Computed values

r²SCAN+D4 predicts that Ga6ThTe8 in P-3m1 has a cell volume per atom of 31.7 Å³ per atom.
r²SCAN gives CuAl3Si2O10 in Pca21 a cell volume per atom of 10.6 Å³ per atom.
r²SCAN+rVV10 predicts that AcNbO4 in Pnma has a cell volume per atom of 14.3 Å³ per atom.
r²SCANh gives CuMg31Ti7NbN32 in P1 a cell volume per atom of 11.8 Å³ per atom.
r²SCAN+rVV10 predicts that Ir4Si3As2Te3 in Pc has a cell volume per atom of 18.6 Å³ per atom.
r²SCAN+rVV10 gives Sr2YS3 in C2/m a cell volume per atom of 24.6 Å³ per atom.
r²SCAN gives Li3Mg2TaO6 in C2/m a cell volume per atom of 9.4 Å³ per atom.
r²SCAN gives TeO3 in R-3m a cell volume per atom of 14.4 Å³ per atom. Measurements on TeO3 (R-3c) find a volume of 11.27 Å³/atom (diffraction).